Crystal & Space group & Case & Functional & Remark & Result & experiment \\
\hline
orthorhombic HfZrSi₂ & Pmc2₁ & (010) face, film 15.9 angstroms in thickness & SevenNet-0 (machine-learned potential) & - & surface energy σ 2.11 J/m² & - \\
rhombohedral SrCaPt₃O₈ & R3m & - & PBE0@PBE & - & theoretical bandgap energy 3.24 eV & - \\
C54-titanium disilicide & - & (100) face, film 8.4 angstroms in thickness & PBE & - & surface energy σ 2.08 J/m² & - \\
monoclinic Li₄Mg & C2/m & (100) face, film 20.5 angstroms in thickness & r²SCAN & - & N(E) within ~0.2 eV of E_F 0.489 states/eV per atom & - \\
orthorhombic tantalum pentoxide & Pmmn & (010) face, film 13.1 angstroms in thickness & HSE06@PBE & - & electron affinity χ 3.99 eV & Ta2O5 (phase not stated): electron affinity 3.3 eV \\
monoclinic HfTi₂N₃ & P2/m & neutral N vacancy (site 3 of 4), periodic cell with 24 atoms & r2SCAN+SOC & - & N(E) within ~0.4 eV of E_F 0.404 states/eV per atom & - \\
hexagonal TaWSe₄ & P6̄m2 & neutral W on the Se site (next to 3 W), periodic cell with 24 atoms & rev-vdW-DF2 & - & N(E) within ~0.4 eV of E_F 0.518 states/eV per atom & - \\
orthorhombic Ga₂AlAsSb₂ & Cmc2₁ & - & rev-vdW-DF2 & - & theoretical energy gap between occupied and unoccupied states 0.000 eV & - \\
W3MoS2Se6 & Cm & neutral Se-on-S antisite (site 2 of 2), 24-atom cell & rev-vdW-DF2 & - & theoretical largest energy gap near the Fermi level 0.849 eV; theoretical energy gap between occupied and unoccupied states 0.849 eV & - \\
rhombohedral TiNbRu₄Al₂ & R3̄m & neutral Ti vacancy, periodic cell with 32 atoms & PBEsol & - & N(E) within ~0.4 eV of E_F 0.597 states/eV per atom & - \\
IrCuAl2 & Cmme & (110) surface, 10.8 Å film & rev-vdW-DF2 & doubtful: it includes the strain energy of another functional's geometry & surface energy σ 1.81 J/m² & - \\
rhombohedral Ti₄C₃N & R3̄m & - & PET-OMAD-S (machine-learned potential) & - & atomic volume 9.7 Å^3/atom & - \\
monoclinic HfSn₃Zr₄S₁₆ & C2/m & - & PET-MAD-S 1.6+D3(BJ) (machine-learned potential) & - & K_0 35 GPa & - \\
wurtzite InP & P63mc & (11-20) surface, 8.4 Å film & PBE & - & theoretical direct band gap 1.429 eV & InP (P63mc): band gap 1.42 eV (nanostructure, 300 K, photoluminescence) \\
SrZrBi2 & R-3m & - & PBEsol & - & min. optical phonon freq. at Γ (imag. as negative) 85.55 cm⁻¹ & - \\
tetragonal NbRu₂Al & P4/mmm & - & PET-MAD-S 1.6 (machine-learned potential) & without LO-TO splitting & top zone-centre optical mode 370 cm⁻¹ & - \\
tetragonal Hf₂ZrTiO₈ & I4̄ & - & SevenNet-0+D3(BJ) (machine-learned potential) & - & atomic volume 10.9 Å^3/atom & - \\
tetragonal cadmium indate & I4₁/amd & substitutional F on the O site, 1 of 16 replaced & SevenNet-0 (machine-learned potential) & - & substitution energy E_sub -0.75 eV & - \\
NaNCO & R3m & neutral N vacancy, 32-atom cell, from the pure elements & PBEsol+D3(BJ) & doubtful: it includes the strain energy of another functional's geometry & ΔE_f 3.68 eV & - \\
silicon & - & (111) face, H-capped slab of thickness 9.4 Å & PBE & - & theoretical bandgap energy 1.15 eV & bulk Si (adamantine, Fd-3m): band gap 1.12 eV (300 K) \\
Mg3ZnGe4Te12 & Pm & - & PET-OMAD-S (machine-learned potential) & - & highest Gamma-point phonon wavenumber of the calculated cell 250.4 cm⁻¹ & - \\
rhombohedral silver indium telluride & R3m & (112̄0) face, film 9.3 angstroms in thickness & WC & - & theoretical direct band gap 0.698 eV & bulk AgInTe2 (I-42d): smallest direct gap 1.12 eV (300 K, absorption) \\
zirconium & - & film, in (101̄0) orientation,, ~11 Å thick & PBEsol & - & vacuum work function 3.88 eV & - \\
tetragonal TaNbP₂O₁₀ & P4mm & neutral O vacancy (site 3 of 4), periodic cell with 28 atoms & PBEsol & doubtful: the moment doesn't fit the electron count, so bands are partly filled on this k-mesh & cell spin magnetic moment 1.333 μB; maximum atom-resolved spin moment 0.285 μB & - \\
rock-salt TiN & Fm-3m & (110) surface, 6.0 Å film & PBE & - & average nearest-neighbor distance ⟨d_NN⟩ 2.010 Å; slab thickness between the outermost nuclei 4.435 Å; smallest interatomic separation 1.977 Å & - \\
cubic chromium & Im3̄m & (111) face, film 11.4 angstroms in thickness & PBEsol & - & N(E) within ~0.2 eV of E_F 1.005 states/eV per atom & - \\
tetragonal Nb₂Cr₂CN & P4mm & - & LDA & - & N(E) within ~0.4 eV of E_F 0.450 states/eV per atom & - \\
rhombohedral Pt₃Te₅Se & R3 & - & PBE+D3(BJ) & - & formation energy -0.39 eV atom⁻¹ & - \\
trigonal WSSe & P3m1 & substitutional P on the S site (site 1 of 4), 1 of 16 replaced & r2SCAN+D3(BJ)-ATM & - & substitution energy E_sub 1.74 eV & - \\
tetragonal KLiTe & P4/nmm & substitutional Pb on the Li site, doped at 1 in 8, biaxially strained by +1.5% in the (001) plane & WC & doubtful: it includes the strain energy of another functional's geometry & substitution energy E_sub 3.14 eV & - \\
HfMoN2 & P-6m2 & (11-20) surface, 9.0 Å film & PBE & doubtful: it includes the strain energy of another functional's geometry & surface energy σ 1.27 J/m² & - \\
monoclinic SnSi₄Ge₅ & Cm & substitutional Al on the Si site (site 4 of 4), 1 of 12 replaced & GFN1-xTB (tight binding) & - & N(E) within ~0.4 eV of E_F 0.160 states/eV per atom & - \\